DFT results

[PBE0] Zr2ScKO6 (Amm2, #38): calculated Eg = 5.89 eV
[AM05] manganese disulfide (MnS2) (Pnnm, #58), uniaxial [100] strain of +0.75%: mean atomic volume = 13.5 Å^3/atom [lab value: unstrained MnS2 (Pa-3): volume = 18.76 Å³/atom (diffraction)]
[DFT-HSE06] Mg2TiSiO6 (R3): calculated Eg^dir = 5.175 eV
[PET-MAD-S 1.6 (machine-learned potential)] Sn2Pd2TiZr (P-4m2, #115): G_VRH = 54.76 GPa, VRH Young's modulus = 142.4 GPa, elastic stiffness c11 = 195.8 GPa, elastic stiffness c12 = 73.04 GPa, elastic stiffness c13 = 88.10 GPa, elastic stiffness c33 = 180.3 GPa